Crystal  Symmetry  Case  lab value  Theory  Remark  Result
NiHfO<sub>3</sub>  R3c, no. 161  -  -  PBEsol  doubtful  harmonic average of the effective mass of holes over crystal directions 5.666 mₑ
WMoSb<sub>2</sub>I<sub>2</sub>  P-6m2, no. 187  -  -  LDA  -  volume per atom 23.1 Å^3/atom
PbSi<sub>4</sub>C<sub>5</sub>  R3m, no. 160  -  -  PW91  -  computed band gap E<sub>g</sub> 0.48 eV
SnSi3  P-4m2  on the lattice of GeSi3  -  PET-OMat-S (machine-learned potential)  -  G<sub>H</sub> 39.59 GPa; modulus of elasticity (Hill average) 106.4 GPa; single-crystal elastic constant C11 174.0 GPa; single-crystal elastic constant C12 73.27 GPa; single-crystal elastic constant C13 94.88 GPa; single-crystal elastic constant C33 145.8 GPa
Cd<sub>3</sub>Sn<sub>2</sub>MgSe<sub>6</sub>  P4mm, no. 99  -  -  rVV10  -  ΔH<sub>f</sub> -0.32 eV atom⁻¹
LiVSe<sub>2</sub>  R-3m, no. 166  -  -  PET-OMat-S (machine-learned potential)  -  lowest optical phonon frequency at Γ (imaginary shown as negative) 140.3 cm⁻¹
Ni<sub>3</sub>SO<sub>6</sub>  R3, no. 146  under biaxial strain of -0.75% in the (0001) plane  -  LDA+U  not the ground state  net spin moment 0.60 μB per atom
PbCdTe<sub>2</sub>  R-3m, no. 166  -  -  LDA  -  ΔH<sub>f</sub> -0.30 eV atom⁻¹
Zr<sub>2</sub>CoAsP  P6<sub>3</sub>/mmc, no. 194  -  -  PBE  -  net spin moment 0.10 μB per atom
ThGa  Pnma, no. 62  uniaxial [001] strain of -0.75%  unstrained ThGa (Pnma): volume 25.58 Å³/atom (diffraction)  r2SCAN  -  volume per atom 25.6 Å^3/atom
Bi<sub>3</sub>SbTe<sub>6</sub>  -  two-dimensional (2D) nanosheet  -  revPBE+D3(BJ)  -  ionization energy 5.07 eV
ordered MoSe<sub>1.25</sub>S<sub>0.75</sub>  Cm, no. 8  uniaxial [010] strain of +1%  -  LAK  doubtful  conduction-band effective mass 0.84 mₑ
MnPdCuGe  I4<sub>1</sub>/amd, no. 141  -  -  PBE  -  lattice parameter a 3.691 Å; cell parameter along the c axis 33.82 Å
tetragonal SiS<sub>2</sub>  I-42d, no. 122  under biaxial strain of +1.5% in the (001) plane  -  PBEsol  -  lowest optical phonon frequency at Γ (imaginary shown as negative) 112.9 cm⁻¹
Sr<sub>2</sub>AgO<sub>6</sub>I  Fm-3m, no. 225  -  -  PBE  -  lowest optical phonon frequency at Γ (imaginary shown as negative) -177.8 cm⁻¹
HfNb<sub>2</sub>TiC<sub>4</sub>  C2/m, no. 12  under biaxial strain of +2.4% in the (001) plane  -  MACE-MPA-0 (machine-learned potential)  -  volume per atom 11.8 Å^3/atom
CaPd2As2  I4/mmm  -  -  PBEsol  -  volume per atom 18.6 Å^3/atom
ZrTaCN  P3m1, no. 156  under biaxial strain of -1.5% in the (0001) plane  -  LDA  -  DOS near E<sub>F</sub> (about ±0.2 eV) 0.237 states/eV per atom; mean magnitude of the group velocity on the Fermi surface 5.325 10⁵ m/s
Al<sub>3</sub>P<sub>2</sub>As  P3m1, no. 156  -  -  PBE0@PBE  -  computed band gap E<sub>g</sub> 2.70 eV
ordered Sn<sub>0.125</sub>Ge<sub>0.25</sub>Si<sub>0.625</sub>  P3m1, no. 156  external pressure of 6 GPa  -  PET-OMat-S (machine-learned potential)  -  volume per atom 21.2 Å^3/atom
SrMnAsBi  I4/mmm, no. 139  -  -  PBE  -  ΔH<sub>f</sub> -0.57 eV atom⁻¹
NbMnIrNi  Pmm2  +0.5% uniaxial strain along [100]  -  PBEsol  -  net spin moment 0.00 μB per atom
LaBiFe<sub>2</sub>O<sub>6</sub>  R32, no. 155  ferromagnetic order  -  PBE  -  net spin moment 0.66 μB per atom
ordered Al<sub>0.25</sub>Ga<sub>0.75</sub>P  P-43m, no. 215  under biaxial strain of +3% in the (001) plane  -  GFN1-xTB (tight binding)  -  lowest optical phonon frequency at Γ (imaginary shown as negative) 91.63 cm⁻¹